Benchmark for SmBi2O4I (P4/mmm)

Volume: calculated: GGA-PBE 19.44 Å³/atom; r2SCAN+rVV10 18.68 Å³/atom; r2SCAN meta-GGA 18.96 Å³/atom | experiment: 18.60 Å³/atom (diffraction)